| Crystal | Space group | Case | measured | Method | Remark | Volume [A^3/atom] |
|---|---|---|---|---|---|---|
| B2 HgLa | - | - | volume 28.25 Å³/atom (diffraction) | GGA-PBEsol | - | 28 |
| TiSnO4 | Cmmm | - | - | rigid-ion Morse (force field) | - | 11 |
| ordered PdNi3Ge0.5Si1.5 | Pm | - | - | SevenNet-l3i5 (machine-learned potential) | - | 12 |
| Ni4CoSi10 | R-3m | +1.5% uniaxial strain along [0001] | - | GFN1-xTB (tight binding) | - | 15 |
| hexagonal-diamond Ge | P63/mmc | +1.2% biaxial strain in the (0001) plane | unstrained Ge (Fd-3m): volume 22.64 Å³/atom (298 K, diffraction) | GFN1-xTB (tight binding) | - | 25 |
| HfZr3O8 | P1 | +3% uniaxial strain along [001] | - | GGA-PBE | - | 12 |
| MoW2O9 | P4/mmm | at 8 GPa | - | r²SCAN | - | 13 |
| rock salt yttrium(III) nitride | Fm-3m | - | volume 14.65 Å³/atom (diffraction) | LDA | - | 14 |
| CuSbF4 | Cmmm | - | - | GGA-PBE | - | 16 |
| SnC7 | P-6m2 | - | - | PBE+D3(BJ) | - | 12 |
| MnCo3Ni | R3m | at 2 GPa | - | GGA-PBEsol | - | 10 |
| manganese tetraboride (MnB4) | Immm | spins alternating (110) planes | MnB4 (C2/m): volume 7.33 Å³/atom (diffraction) | LDA | - | 7 |
| PdCo3Fe4 | Im-3m | +1.5% uniaxial strain along [111] | - | SevenNet-l3i5 (machine-learned potential) | - | 13 |
| GaScZnC2 | P-4m2 | - | - | GGA-PBEsol | - | 14 |
| SnSi3Ge4 | P-43m | - | - | PET-OMat-S (machine-learned potential) | - | 24 |
| CdSnO2 | P21/m | at 9 GPa | - | PBE+D3(BJ) | - | 15 |
| sodium iodide (NaI) | Fm-3m | - | volume 33.90 Å³/atom (diffraction) | MACE-MPA-0 (machine-learned potential) | - | 35 |
| ordered Ga1.5Al0.5O3 | R32 | R32 order with 50% unlike pairs | - | GGA-PBE | - | 10 |
| beta-antimony dioxide | - | - | volume 12.66 Å³/atom (diffraction) | PET-OMAD-S+D3(BJ) (machine-learned potential) | - | 12 |
| MnPdSb | I-4m2 | - | MnPdSb (F-43m): volume 20.16 Å³/atom (diffraction) | PET-OMat-S (machine-learned potential) | not the ground state; doubtful | 20 |
| PdLi2O2 | Immm | - | volume 10.41 Å³/atom (diffraction) | RPBE | - | 11 |
| cuprite (red copper oxide) | - | - | volume 12.96 Å³/atom (diffraction) | GGA-PBE | - | 13 |
| AuCu3-type Bi3La | - | - | - | PET-OMat-S (machine-learned potential) | - | 32 |
| Cd2CaP2 | P-3m1 | at 6 GPa | Cd2CaP2 (P-3m1) at ambient pressure: volume 22.28 Å³/atom (diffraction) | GGA-PBEsol | - | 20 |